Calculated properties

C2I4O2Pt2 (space group #15), at 2 GPa | r2SCAN+D3(BJ) | calculated smallest direct gap: 1.766 eV
CrTa4NbSi6 (space group #10) | DFT (PBEsol) | longitudinal speed of sound in a polycrystal: 4.904 km/s | transverse speed of sound in a polycrystal: 2.361 km/s | elastic Debye temperature: 313.1 K
W3VMn8 (space group #156), +2.4% biaxial strain in the (0001) plane | r2SCAN meta-GGA | strain normal to the (0001) plane: -2.018 %
HfTa2W8 (space group #12), +1.5% uniaxial strain along [001] | MS-PBEl | density of states within about 0.4 eV of the Fermi level: 0.508 states/eV per atom
Ga2AlAs2P (space group #44) | DFT (PBEsol) (remark: without LO-TO splitting) | highest zone-center phonon frequency: 417 cm⁻¹
Ge6Se5Te (space group C2/m) | MACE-MPA-0 (machine-learned potential) | volume: 24 Å³ per atom
chalcopyrite AgAlSe2, +1% uniaxial strain along [001] | r2SCAN meta-GGA | onset of strong absorption (10 per μm): 3.281 eV | reflectance at 589 nm: 21.79 % | refractive index at 589 nm: 2.746 | extinction coefficient at 589 nm: 0.113 | refractive index at 193 nm: 2.507 | extinction coefficient at 193 nm: 1.611 [lab value: unstrained AgAlSe2 (chalcopyrite, I-42d): refractive index = 2.47]
Nb2Pt2Se5Te3 (space group #156) | DFT-LDA (remark: doubtful: it includes the strain energy of another functional's geometry) | formation energy: -0.4 eV per atom
CaV2S4 (space group #62) | MS-PBEl (remark: doubtful: the average over energy may be far from the value at the Fermi level itself, and can even change the other way) | density of states within about 0.4 eV of the Fermi level: 0.285 states/eV per atom
SnPSe2 (space group P21/m) | DFT (PBEsol) | density: 5.197 g/cm³ | mean distance to the nearest neighbour: 2.524 Å | lattice constant a: 4.306 Å | lattice constant b: 3.902 Å | lattice constant c: 11.70 Å | β of the conventional cell: 90.68 °
C5H5NO3 (space group #62), at 1 GPa | r2SCAN+D3(BJ) | volume: 9 Å³ per atom [lab value: C5H5NO3 (Pnma) at ambient pressure: volume = 10.29 Å³/atom (293 K, diffraction)]
RbCuFeTe2 (space group #119) | MS-PBEl (remark: not the ground state) | density of states within about 0.2 eV of the Fermi level: 0.222 states/eV per atom | spin polarisation near the Fermi level: -22.97 % | largest spin moment on one atom: 3.240 μB
Cu4CdHgSn2Te8 (space group Amm2) | SOGGA | formation energy: -0.1 eV per atom
MgMnSi (space group #129), +2.4% uniaxial strain along [001], other dimensions held | DFT (PBEsol) | mean distance to the nearest neighbour: 2.510 Å | shortest distance from Si to its first shell of neighbours: 2.376 Å | longest distance from Si to its first shell of neighbours: 2.376 Å
C8H5ClN4 (space group P-1) | HISS | calculated smallest direct gap: 4.252 eV | hole mass (harmonic mean over directions): 1.700 m_e
Au2Ag2Sn3 (space group #38) | r2SCAN meta-GGA (remark: doubtful: it includes the strain energy of another functional's geometry) | formation energy: 0.1 eV per atom